First-principles data

orthorhombic AgYS2 (#19), in the YAgSe2 lattice by PET-OMat-S (machine-learned potential) (remark: doubtful; without LO-TO splitting) -> highest zone-center phonon frequency 316 cm-1
CaLaPtCu (P3m1) by DFT-HSE06 (remark: without LO-TO splitting) -> highest zone-center phonon frequency 191 cm-1
tetragonal Sc4Dy (#139) by MACE-MPA-0 (machine-learned potential) (remark: without LO-TO splitting) -> highest zone-center phonon frequency 197 cm-1
tetragonal Co3Ni2Pt (#123), in the PtNi2Al3 lattice by BEEF-vdW (remark: without LO-TO splitting) -> highest zone-center phonon frequency 204 cm-1
B11 TiAg (P4/nmm), +2.4% shear strain between [100] and [001] by DFT-PBEsol (remark: without LO-TO splitting) -> highest zone-center phonon frequency 302 cm-1
hexagonal La2RbCsO4 (#187) by r²SCAN+D3(BJ) (remark: without LO-TO splitting) -> highest zone-center phonon frequency 439 cm-1
rhombohedral Sn3SSe5 (#146) by r²SCAN+D3(BJ) (remark: without LO-TO splitting) -> highest zone-center phonon frequency 293 cm-1
cubic NiPd7 (#225) by MACE-MPA-0 (machine-learned potential) (remark: without LO-TO splitting) -> highest zone-center phonon frequency 227 cm-1
hexagonal VLiTe2 (#194), (0001)-plane biaxial strain: -1% by DFT-PBEsol (remark: without LO-TO splitting) -> highest zone-center phonon frequency 353 cm-1
Y2NBi (P4/nmm) by DFT-r2SCAN (remark: without LO-TO splitting) -> highest zone-center phonon frequency 505 cm-1
β-molybdenum digermanide (#139), +1.6% strain along [001], no Poisson relaxation by DFT-HSE06 (remark: without LO-TO splitting) -> highest zone-center phonon frequency 268 cm-1
rhombohedral Bi2SnTe4 (#166) by rVV10 (remark: without LO-TO splitting) -> highest zone-center phonon frequency 132 cm-1; vs experimental value: highest zone-centre phonon = 131 cm⁻¹ (single crystal, Raman at 514 nm)
orthorhombic PtPdEu2Ge6 (#38) by DFT-PBEsol (remark: without LO-TO splitting) -> highest zone-center phonon frequency 256 cm-1
cubic GaYLaSi (#216) by DFT-PBEsol (remark: without LO-TO splitting) -> highest zone-center phonon frequency 218 cm-1
CdI2-type hafnium(IV) selenide, external pressure of 6 GPa by rev-vdW-DF2 (remark: without LO-TO splitting) -> highest zone-center phonon frequency 232 cm-1
monoclinic CdV2Cl6 (#12) by rVV10 (remark: not the ground state; without LO-TO splitting) -> highest zone-center phonon frequency 273 cm-1
tetragonal Cu2ScLuO2Te2 (#99) by DFT-HSE06 (remark: without LO-TO splitting) -> highest zone-center phonon frequency 515 cm-1
triclinic sodium tribromide (#2) by DFT-r2SCAN (remark: without LO-TO splitting) -> highest zone-center phonon frequency 193 cm-1
tetragonal PbHgCu2S4 (#121), in the Cu2HgGeS4 lattice by PET-OMat-S (machine-learned potential) (remark: without LO-TO splitting) -> highest zone-center phonon frequency 327 cm-1
rhombohedral Zn4CdTe5 (#160) by DFT-r2SCAN (remark: without LO-TO splitting) -> highest zone-center phonon frequency 195 cm-1
rhombohedral HfBi2CaO6 (#146), (0001)-plane biaxial strain: -2.4% by MACE-MPA-0 (machine-learned potential) (remark: without LO-TO splitting) -> highest zone-center phonon frequency 637 cm-1
monoclinic Au2BaSiSe2Te2 (#5) by PET-OMat-S (machine-learned potential) (remark: without LO-TO splitting) -> highest zone-center phonon frequency 380 cm-1
ZnC4H4SeS3 (P1) by DFT-r2SCAN (remark: without LO-TO splitting) -> highest zone-center phonon frequency 3083 cm-1
rhombohedral Zn5Fe (#155) by SevenNet-l3i5 (machine-learned potential) (remark: not the ground state; without LO-TO splitting) -> highest zone-center phonon frequency 209 cm-1